BaCuSn (P-6m2), lattice fixed to that of BaAuSn by PBEsol (remark: doubtful: it relaxed to a cell whose proportions differ from the given one's by over 8%) → resistivity times mean free path, ρλ (in the basal plane) 37.34 10⁻¹⁶ Ω m², resistivity times mean free path, ρλ (along c) 14.84 10⁻¹⁶ Ω m²
Al2CO (I-42d) by SCAN+rVV10 → energy of formation -1.5 eV/atom
Ag6TeS6 (R-3m) by SevenNet-0 (machine-learned potential) → shear modulus (Hill average) 6.75 GPa, Young's modulus (Hill average) 19.37 GPa, Poisson's ratio (Hill average) 0.435, longitudinal speed of sound in a polycrystal 3.233 km/s, transverse speed of sound in a polycrystal 1.095 km/s, elastic Debye temperature 132.4 K
HgPbS (P3m1) by r²SCAN → hole mass (harmonic mean over directions) 0.618 m_e
BaAu2P4 (I4/mmm) by vdW-DF-cx → lowest optical phonon at the zone centre (negative if imaginary) 29.68 cm⁻¹
Gd3MoO6 (R-3) by r²SCAN → net moment 2.4 μB/atom
NbMoSi4 (C2/m), pressure: 3 GPa by PBEsol (remark: without LO-TO splitting) → top optical phonon 404 cm-1
SrNiSi (P4/nmm) by r²SCAN → density of states within about 0.2 eV of the Fermi level 0.573 states/eV per atom, Drude plasma energy (mean over directions) 4.156 eV, Drude plasma energy (in the basal plane) 4.593 eV, Drude plasma energy (along c) 3.104 eV, resistivity times mean free path, ρλ (mean over directions) 15.52 10⁻¹⁶ Ω m², resistivity times mean free path, ρλ (in the basal plane) 12.68 10⁻¹⁶ Ω m²
GeSi2N4 (Fd-3m) by WC → calculated band gap 3.2 eV
EuInAlGe2 (P3m1) by r²SCAN → volume 24 Å³/atom
Rb2TiCl4Br2 (I4/mmm), +1.6% (001) biaxial strain by PET-OMat-S+D3(BJ) (machine-learned potential) → lowest optical phonon at the zone centre (negative if imaginary) 23.41 cm⁻¹
Fe8Co2InSn (I4/mmm) by r²SCAN → density 8.391 g/cm³, mean distance to the nearest neighbour 2.531 Å, lattice constant a 4.288 Å, lattice constant c 17.18 Å, mean distance from the In site to its 14 nearest neighbours 2.859 Å
Ti2ZnGa3 (R-3m), lattice fixed to that of Zr2ZnGa3 by HSE06 → density of states within about 0.2 eV of the Fermi level 0.471 states/eV per atom
PoTeSe4 (C2) by r2SCAN+D3(BJ) → mean electron mass 0.15 m_e
NaAuC2 (P4/mmm) by PET-MAD-S 1.6 (machine-learned potential) → volume 18 Å³/atom
ZrSnPtTe6 (Cm) by optPBE-vdW → volume 31 Å³/atom
lucabindiite (KAs4O6Cl) by vdW-DF3-opt2 → volume 18 Å³/atom; vs observed: volume = 17.68 Å³/atom (diffraction)
LaNiBi (F-43m) by HSE06 → lattice constant a 6.687 Å, density 9.034 g/cm³, mean distance to the nearest neighbour 2.895 Å, shortest distance from Bi to its first shell of neighbours 2.895 Å, longest distance from Bi to its first shell of neighbours 2.895 Å
Fr2LuAgBr6 (Fm-3m) by r²SCAN → static permittivity 9
CuCd2GaS4 (I-4) by PBEsol → volume 21 Å³/atom
BaTa2O6 (P-31m), -3% (11-20) biaxial strain by PBEsol (remark: without LO-TO splitting) → top optical phonon 770 cm-1
AuGaS2 (R-3m) by DD-r2SCANH → calculated band gap 1.6 eV
BaNa2Mg (Fm-3m) by HSE06 → energy of formation 0.1 eV/atom
ZrNb2N (P4/nmm) by r²SCAN → density 7.857 g/cm³, mean distance to the nearest neighbour 2.321 Å, lattice constant a 3.313 Å, lattice constant c 11.21 Å, mean distance from the Zr site to its 5 nearest neighbours 2.317 Å
Mg2GeSi (Amm2) by r2SCAN-L → volume 19 Å³/atom
pyrite-type SnO2 (Pa-3), +2.25% shear strain between [110] and [001] by HISS → calculated smallest direct gap 4.169 eV, energy relative to the unstrained cell 2.393 meV/atom, shear stress 3.171 GPa; vs observed: SnO2 (P42/mnm): band gap = 3.7 eV (n-type)
η-Ti3N2 (R-3m) by LDA → volume 11 Å³/atom
VIrGa (I4mm) by r²SCAN → resistivity from phonons at 300 K (in the basal plane) 49.93 μΩ cm, resistivity from phonons at 300 K (along c) 26.77 μΩ cm, electron-phonon coupling constant λ 0.674, electrons' mean free path at 300 K 4.193 nm
RuB (P-6m2), +1% biaxial strain in the (10-10) plane by SG4 (remark: without LO-TO splitting) → top optical phonon 551 cm-1
InAl3As3N (Pm) by r²SCAN → density 4.455 g/cm³, mean distance to the nearest neighbour 2.225 Å, lattice constant a 6.264 Å, lattice constant b 3.828 Å, lattice constant c 6.754 Å, β of the conventional cell 90.03 °
Ti2ZnPb (P4/mmm) by HSEsol → volume 17 Å³/atom
ordered Ta0.25Nb0.75 (Cmcm), lattice fixed to that of TaW3 by r2SCAN+SOC → density of states within about 0.2 eV of the Fermi level 1.240 states/eV per atom